How well do first-principles methods describe Nd3NiGaSe7 (P63)?

Lattice constant c. Calculations give 6.583 Å with PBE. Measurements give 6.407 Å (powder XRD).

Lattice constant a. Calculations give 10.25 Å with PBE. Experiment gives 10.212 Å (powder XRD).